Compound  Space group  Case  Functional  Remark  Result  measured
TaW  Cmmm  (100) surface plane, 6.4 Å film  PBEsol  -  surface energy per unit area 3.9 J m⁻²  -
MgSnN2  P3m1  (11-20) surface, 6.8 Å film  PBEsol  -  surface energy per unit area 1.4 J m⁻²  -
wurtzite aluminum antimonide  -  -  r²SCAN  doubtful: it includes the strain energy of another functional's geometry  E$_{form}$ -0.2 eV/atom  AlSb (zincblende, F-43m): formation enthalpy -50.2 kJ/mol (300 K)
Ti$_{3}$TaSi$_{8}$  Cm  -  PBE  -  density of states within about 0.4 eV of the Fermi energy 0.335 states/eV per atom  -
Mn$_{2}$Fe$_{3}$  Immm  (001) surface plane, 18.8 Å film  PBE  doubtful  surface energy per unit area 2.9 J m⁻²  -
TiBiRu$_{2}$O$_{6}$  R3  -  PBEsol  -  density 7.987 g/cc; mean nearest-neighbor separation 2.008 angstrom; unit cell dimension a 5.137 angstrom; cell length c 15.14 angstrom; Ru–neighbour distance averaged over the 6 closest atoms 2.079 angstrom  -
ScGaBi$_{2}$O$_{6}$  R3  -  MS2  doubtful: it includes the strain energy of another functional's geometry  E$_{mix}$ (ref. ScBiO$_{3}$ and GaBiO$_{3}$, both R3c) 0.246 meV/atom  -
Pb$_{4}$SnS$_{5}$  R-3m  (11-20) surface plane, 6.3 Å film  PBE  -  surface energy per unit area 0.5 J m⁻²  -
SnPt$_{3}$S$_{4}$Se$_{4}$  P2/m  neutral $\mathrm{Pt_{Se}}$ defect (next to 1 Pt and 2 Sn), 24-atom cell, from the pure elements  r²SCAN  doubtful: it includes the strain energy of another functional's geometry  formation enthalpy 1.3 eV  -
Nb$_{2}$Cd$_{3}$SbP$_{3}$  R3m  -  PBEsol  doubtful: the cell and its end members may not have kept one structure  E$_{mix}$ (ref. Nb$_{2}$Cd$_{3}$P$_{4}$ and Nb$_{2}$Cd$_{3}$Sb$_{4}$, both P-43m) -19.52 meV/atom  -
chalcopyrite magnesium silicon nitride  I-42d  (110) surface plane, 6.5 Å film  PBEsol  -  conduction band minimum below the vacuum level 2.9 eV  -
NbWMo$_{2}$S$_{8}$  Pmm2  -  PBE+D3(BJ)  -  unit cell dimension a 3.189 angstrom; cell length b 11.94 angstrom; cell length c 5.530 angstrom  -
NbW$_{2}$MoS$_{8}$  Pmm2  -  GFN1-xTB (tight binding)  -  density of states within about 0.4 eV of the Fermi energy 0.327 states/eV per atom  -
InBAsBi  R3m  Se substituting for Bi, 25% Se  r²SCAN  -  cell length c 20.21 angstrom; average distance from the impurity site to the 3 nearest atoms 2.404 angstrom; volumetric strain based on volume per atom 0.038 %  -
Na$_{3}$Ta$_{2}$NbO$_{9}$  P-3m1  -  MACE-MPA-0 (machine-learned potential)  -  Hill-averaged shear modulus G$_{H}$ 100.9 GPa; E$_{VRH}$ 256.0 GPa; highest phonon frequency at q = 0 for the cell used in the calculation 926.0 cm^-1  -
Al$_{3}$InN$_{4}$  Pm-3m  -  PBEsol  -  E$_{mix}$ (ref. AlN and InN, both Fm-3m) 240.8 meV/atom  -
MgCdIn$_{4}$S$_{8}$  F-43m  -  r²SCAN  -  unit cell dimension a 10.86 angstrom  -
In$_{2}$Ga$_{3}$AlAsP$_{5}$  P1  -  rSCAN  doubtful: it includes the strain energy of another functional's geometry  E$_{form}$ -0.5 eV/atom  -
WMoS$_{3}$Se  Pm  2D sheet, 1 layer  HSE06  doubtful  conduction band minimum below the vacuum level 4.0 eV  -
WMoSi$_{4}$  P4/mmm  -  r²SCAN  -  density of states within about 0.2 eV of the Fermi energy 0.071 states/eV per atom  -
Ti2CrN3  Immm  (001) surface, 13.2 Å film  PBEsol  -  surface energy per unit area 2.8 J m⁻²  -
GaAl5P6  P1  -  PBEsol  -  theoretical width of the largest electronic gap close to E$_{F}$ 1.450 eV; theoretical HOMO-LUMO gap 1.450 eV  -
orthorhombic indium monosulfide  -  -  LDA  -  atomic volume 22 A^3/atom  volume 23.29 Å³/atom (diffraction)
HfSnS$_{4}$  Imma  -  PET-OMat-S+D3(BJ) (machine-learned potential)  -  B$_{0}$ 43 GPa  -
BaBiO$_{2}$Br  I4mm  -  PBE  doubtful: it includes the strain energy of another functional's geometry  E$_{form}$ -1.9 eV/atom  -
Ga3As2Sb  Imm2  (100) surface, 6.2 Å film  PBEsol  -  mean nearest-neighbor separation 2.480 angstrom; film thickness (nucleus to nucleus) 4.789 angstrom; shortest nearest-neighbor distance 2.430 angstrom  -
gamma-GaSe  R3m  sheet, 3 layers  PBEsol+D3(BJ)  doubtful  conduction band minimum below the vacuum level 4.0 eV  GaSe (phase not stated): electron affinity 3.35 eV
Co$_{3}$Al$_{8}$  C2/m  neutral $\mathrm{V_{Al}}$ defect (site 4 of 4), 33-atom cell  r²SCAN  -  density of states within about 0.4 eV of the Fermi energy 0.343 states/eV per atom  -
NbWMoSi$_{6}$  Fmm2  (100) surface plane, 4.6 Å film  PBEsol  -  theoretical band gap 0.0 eV  -
WMoSe$_{4}$  C2/m  2D sheet, 2 layers  optB88-vdW  -  ionization potential 5.2 eV  -
CaAl$_{2}$Si$_{2}$  -  (11-20) slab, about 8 Å thick, with Sr for the outermost Ca  HSE06  -  theoretical band gap 0.7 eV  -
Ta3N5  Cmcm  -  WC  -  atomic volume 13 A^3/atom  volume 12.82 Å³/atom (diffraction)